PBEsol+D3(BJ) run on alpha-Si3N4 (P31c), C substituting for N (site 2 of 4), 1 in 16 (remark: doubtful: it includes the strain energy of another functional's geometry) finished: substitution energy = 3.92 eV
DFT (PBEsol) run on yttrium oxyiodide (YOI), O-site N in a sheet, 1-in-8 replacement (remark: doubtful) finished: net spin moment of the cell = 0.332 μB, largest spin moment on one atom = 0.049 μB
MACE-MPA-0 (machine-learned potential) run on rhombohedral Li2Ag (R3m) finished: formation energy = -0.11 eV/atom
r2SCAN meta-GGA run on orthorhombic MoReS4 (Pmmn), isolated sheet, thickness of 4 layers finished: work function = 4.52 eV
PBE+D3(BJ) run on trigonal TaSn2S6 (P-3m1) finished: lattice constant a = 3.557 Å, lattice constant c = 17.40 Å
r²SCAN+SOC run on trigonal NbWSe3Te (P3m1), W-site Bi, 1-in-4 replacement (remark: doubtful: the average over energy may be far from the value at the Fermi level itself, and can even change the other way) finished: density of states within about 0.4 eV of the Fermi level = 0.495 states/eV per atom
GLLB-SC run on monoclinic HfZrTi2S8 (P2) (remark: doubtful) finished: mean electron effective mass = 0.76 m_e
DFT (PBEsol) run on silicon (Si), (111) face, 15.8 Å thick hydrogen-passivated film finished: electron affinity = 3.90 eV
rev-vdW-DF2 run on orthorhombic germanium monosulfide finished: lattice constant a = 10.60 Å, lattice constant b = 3.688 Å, lattice constant c = 4.279 Å, density = 4.157 g/cm³, mean distance to the nearest neighbour = 2.458 Å, mean spacing of the layers = 5.301 Å; vs experiment: a = 10.494, b = 3.642, c = 4.305 Å (orthorhombic layered, single crystal, 300 K, single-crystal XRD, on the paper's own axes), density 4.24 g/cm³ (single crystal, 298 K)
DFT (PBE) run on CuAu-I ordered InGaAs2 (P-4m2), neutral In vacancy, 32-atom cell (remark: doubtful: the moment doesn't fit the electron count, so bands are partly filled on this k-mesh) finished: net spin moment of the cell = 0.773 μB, largest spin moment on one atom = 0.105 μB
DFT (PBEsol) run on NiAs-type SnCu (10-10) (P63/mmc), 10.7 Å thick film (remark: doubtful) finished: density of states within about 0.2 eV of the Fermi level = 0.436 states/eV per atom
DFT (PBEsol) run on delafossite PtCoO2, O-site N, with 25% nitrogen (remark: doubtful) finished: density of states within about 0.4 eV of the Fermi level = 0.575 states/eV per atom, spin polarisation near the Fermi level = -29.42 %
PBE0@PBE run on As2Sb2Br3Cl3I6, isolated sheet (remark: doubtful) finished: electron affinity = 3.31 eV
DFT-LDA run on orthorhombic ordered Zr0.5Ti0.5Si2 (010) (Amm2), 7.1 Å thick film finished: mean distance to the nearest neighbour = 2.477 Å, distance between the film's outermost nuclei = 5.889 Å, shortest distance between two atoms = 2.365 Å
WC run on PtSn4-type IrSn4 (110), 8.4 Å thick film finished: work function = 4.23 eV
PBEsol0 run on rhombohedral zinc silicon nitride (ZnSiN2) (R3m), (0001) biaxial strain ε_∥ = -1.2%, ordered-cell indexing finished: calculated widest gap near the Fermi level = 2.822 eV, calculated gap between filled and empty levels = 2.822 eV